DFT results

According to DFT (r2SCAN), normal spinel NiAl$_2$O$_4$ (remark: doubtful) has a DOS near E$_F$ (about ±0.4 eV) of 0.416 states/eV per atom and a spin polarization around the Fermi energy of -100 %. At the TPSS level, RuIr3O8 [C2/m] shows a DOS near E$_F$ (about ±0.4 eV) of 0.467 states/eV per atom. At the revPBE level, fct FePt (under +1.6% of biaxial strain in the (001) plane) shows a DOS near E$_F$ (about ±0.4 eV) of 0.760 states/eV per atom, a spin polarization around the Fermi energy of -49.47 % and a highest spin moment of any atom of 2.983 μ_B. Experimentally, FePt (P4/mmm) has an ordered moment of 2.8 μB (for Fe, by neutron diffraction, on a bulk sample). At the RPBE level, a neutral Ta vacancy (site 1 of 3) in TaNbCN [Pm] (24-atom cell) shows a DOS near E$_F$ (about ±0.4 eV) of 0.354 states/eV per atom. According to DFT-PBE, a neutral missing molybdenum atom (VMo) in MoNbS$_4$ [#187] (under -1.2% of biaxial strain in the (0001) plane, 24-atom cell) has a DOS near E$_F$ (about ±0.4 eV) of 0.697 states/eV per atom. According to AM05, hafnium substituting for scandium (HfSc) in Sc$_4$Ir$_7$Si$_6$ [#229] (1 in 8) has a DOS near E$_F$ (about ±0.4 eV) of 0.427 states/eV per atom. According to DFT (LDA), C15 HfMo$_2$ has a DOS near E$_F$ (about ±0.4 eV) of 0.579 states/eV per atom. At the DFT-PBE level, LiCuBi$_2$O$_6$ [#155] shows a DOS near E$_F$ (about ±0.4 eV) of 0.335 states/eV per atom and a ΔE$_{mix}$ vs. R$\bar{3}$c LiBiO$_3$ and R$\bar{3}$c CuBiO$_3$ of -3.770 meV/atom. According to DFT-PBE, neutral copper on the aluminum site (CuAl) (site 5 of 5) in CuAl$_7$ [#10] (32-atom cell) has a DOS near E$_F$ (about ±0.4 eV) of 0.375 states/eV per atom. According to DFT-PBE, the neutral nitrogen self-interstitial (N$_{\mathrm{i}}$) in WMoN$_2$ [#44] (32-atom cell) has a DOS near E$_F$ (about ±0.4 eV) of 0.461 states/eV per atom. According to DFT (LDA), molybdenum substituting for vanadium (Mo$_{\mathrm{V}}$) in SbVS$_4$ [#187] (1 in 4) (remark: doubtful) has a DOS near E$_F$ (about ±0.4 eV) of 0.536 states/eV per atom, a net spin magnetization integrated over the cell of 0.000 μ_B and a highest spin moment of any atom of 0.000 μ_B. According to DFT (r2SCAN), TaHfCo$_3$Ga [#187] has a DOS near E$_F$ (about ±0.4 eV) of 1.083 states/eV per atom. At the DFT-PBEsol level, a neutral Pt vacancy in orthorhombic PtSi [Pnma] (32-atom cell) shows a DOS near E$_F$ (about ±0.4 eV) of 0.255 states/eV per atom. At the DFT (r2SCAN) level, lead substituting for aluminum (PbAl) (next to 6 Al and 6 Ti) in TiAl$_2$ [#141] (1 in 16) shows a DOS near E$_F$ (about ±0.4 eV) of 0.448 states/eV per atom. According to optB88-vdW, TaMoS4 [P-6m2] has a DOS near E$_F$ (about ±0.4 eV) of 0.336 states/eV per atom. According to DFT-PBEsol, C substituting for B in Fe2B [I4/mcm] (25% C) has a DOS near E$_F$ (about ±0.4 eV) of 0.867 states/eV per atom, a spin polarization around the Fermi energy of -11.72 %, a net spin magnetization integrated over the cell of 13.46 μ_B and a highest spin moment of any atom of 1.763 μ_B. At the DFT-PBEsol level, aluminum substituting for silicon (AlSi) (12-fold site) in TiSi$_2$ [#15] (1 in 20) shows a DOS near E$_F$ (about ±0.4 eV) of 0.272 states/eV per atom. According to DFT-PBE, neutral zirconium on the hafnium site (ZrHf) (site 2 of 2) in Hf$_2$Zr$_3$MoN$_6$ [#6] (24-atom cell) has a DOS near E$_F$ (about ±0.4 eV) of 0.376 states/eV per atom. According to rev-vdW-DF2, neutral tantalum on the niobium site (TaNb) (site 2 of 2) in TiNb$_2$TaC$_4$ [#10] (32-atom cell) has a DOS near E$_F$ (about ±0.4 eV) of 0.338 states/eV per atom. According to DFT-PBEsol, neutral strontium on the barium site (SrBa) in BaSrGe$_2$O$_6$ [#123] (40-atom cell) (remark: doubtful) has a DOS near E$_F$ (about ±0.4 eV) of 0.030 states/eV per atom. According to WC, Mo substituting for Mn in Mn2AlB2 MAB phase [Cmmm] (10% Mo) has a DOS near E$_F$ (about ±0.4 eV) of 0.590 states/eV per atom, a spin polarization around the Fermi energy of 15.56 %, a net spin magnetization integrated over the cell of 2.802 μ_B and a highest spin moment of any atom of 0.425 μ_B. According to DFT-PBE, WMoTe4 [Pmn21] has a DOS near E$_F$ (about ±0.4 eV) of 0.330 states/eV per atom. At the DFT (LDA) level, a neutral missing tin atom (VSn) (4-fold site) in Sn$_2$SiC [#160] (28-atom cell) shows a DOS near E$_F$ (about ±0.4 eV) of 0.203 states/eV per atom. According to PBEsol+D3, arsenic substituting for selenium (AsSe) (next to 3 Cd and 3 Sn) in SnCd$_2$Se$_2$Te [#156] (1 in 8) has a DOS near E$_F$ (about ±0.4 eV) of 0.199 states/eV per atom.